Computed values

Q: What does LDA+U give for ilmenite nickel titanium trioxide (R3̄, #148) (remark: not the ground state)?
A: The net magnetic moment μ is 0.40 μ_B/atom.
Measurements on it find a saturation moment per atom of 0.446 μB (in a saturating field, 1.5 K, pulsed-field magnetisation).